First-principles data

Task: estimate the PET-OMAD-S (machine-learned potential) result for ordered In0.2Al0.8P [R3m, #160] (+0.5% equibiaxial strain in (0001)).
Answer: mean atomic volume 21.5 Å³ per atom

Q: What does BEEF-vdW give for ordered Nb0.5Ta1.5Si [Fmm2, #42]?
A: The calculated band gap Eg is 0.00 eV.

Q: What does PET-MAD-S 1.6 (machine-learned potential) give for ZrSi2C3 [Pmm2, #25]?
A: The min. optical phonon freq. at Γ (imag. as negative) is 112.7 1/cm.

Task: estimate the r²SCAN result for SrZnP [C2/m, #12].
Answer: mean atomic volume 23.6 Å³ per atom

Q: What does r²SCAN give for MoP2 (molybdenum diphosphide) [C2/m, #12] (under an applied pressure of 12 GPa)?
A: The electronic density of states near the Fermi level (within about 0.2 eV) is 0.181 states/eV per atom.

Q: What does PET-MAD-S 1.6 (machine-learned potential) give for MgHfPdIn [F-43m, #216]?
A: The min. optical phonon freq. at Γ (imag. as negative) is 45.38 1/cm.

Q: What does HISS give for SrAuF5 [P-1, #2]?
A: The calculated band gap Eg is 5.27 eV.

Q: What does GGA-PBEsol give for Ni2AuCu [P4/mmm, #123]?
A: The formation energy from the elements is 0.06 eV atom⁻¹.

Task: estimate the r²SCAN result for LaPdMgGa2 [F222].
Answer: mean atomic volume 20.8 Å³ per atom

Q: What does AM05 give for ZrRuCu2 [P4/mmm, #123]?
A: The mean atomic volume is 14.1 Å³ per atom.

Task: estimate the GW (G₀W₀@PBEsol) result for Sb2S5 (antimony pentasulfide) [Fdd2, #43].
Answer: calculated minimum direct energy gap 3.218 eV

Task: estimate the SevenNet-0 (machine-learned potential) result for HfZrCS [R3m, #160].
Answer: single-crystal elastic constant C44 65.71 GPa, Poisson's ratio (Hill) 0.305, longitudinal sound velocity vl (polycrystalline) 5.500 km/s, shear sound speed (polycrystalline) 2.912 km/s and Debye temperature from elastic constants 390.5 K

Q: What does GGA-PBEsol give for half-Heusler HfPtGe [F-43m] (+3.6% uniaxial strain along [001])?
A: The calculated band gap Eg is 1.05 eV.

Task: estimate the HSE result for PdCu2Sn2 [P-6m2].
Answer: min. optical phonon freq. at Γ (imag. as negative) 41.68 1/cm

Task: estimate the HSE result for Ti2As [I4/mmm, #139].
Answer: mean atomic volume 15.7 Å³ per atom

Q: What does GAM give for ordered Sn0.5Ge0.25Si0.25 [I-42d, #122]?
A: The calculated band gap Eg is 0.00 eV.

Task: estimate the PBEsol+DMFT result for NbAu3 [P4/nmm, #129].
Answer: maximum PM-phase persistent d-shell moment 0.249 μ_B, largest instantaneous d-shell moment m_inst 1.764 μ_B and quasiparticle mass enhancement 1.144

Task: estimate the GGA-PBEsol result for TiNb2V2N5 [P3m1, #156].
Answer: electronic density of states near the Fermi level (within about 0.2 eV) 0.331 states/eV per atom, Voigt–Reuss–Hill shear modulus 218.7 GPa, isotropic Young's modulus in the Voigt–Reuss–Hill (VRH) scheme 536.4 GPa, single-crystal elastic constant C11 582.7 GPa, single-crystal elastic constant C12 202.8 GPa and single-crystal elastic constant C13 137.5 GPa

Task: estimate the HSE result for LiBaBi [P63/mmc, #194].
Answer: calculated band gap Eg 1.14 eV

Measurements on WIr3 (P63/mmc) find a volume of 14.35 Å³/atom (diffraction).
Q: What does LDA give for WIr3 [Pm-3m, #221]?
A: The mean atomic volume is 14.0 Å³ per atom.

Task: estimate the LDA result for TlAlS2 [C2/c, #15] (remark: doubtful: it relaxed to a cell whose proportions differ from the given one's by over 8%).
Answer: calculated band gap Eg 0.61 eV

Q: What does PET-MAD-S 1.6 (machine-learned potential) give for Cu2CdGeS2Se2 [Fmm2, #42]?
A: The bulk elastic modulus is 64 GPa.

Q: What does r²SCAN give for ZnAlBiTe [R3m, #160]?
A: The mh* (harmonic average over directions) is 0.104 m_0.

Task: estimate the GGA-PBEsol result for Nb2Pd2LiAg [Amm2, #38] (remark: without LO-TO splitting).
Answer: highest phonon wavenumber at q = 0 (without LO–TO splitting) 437 1/cm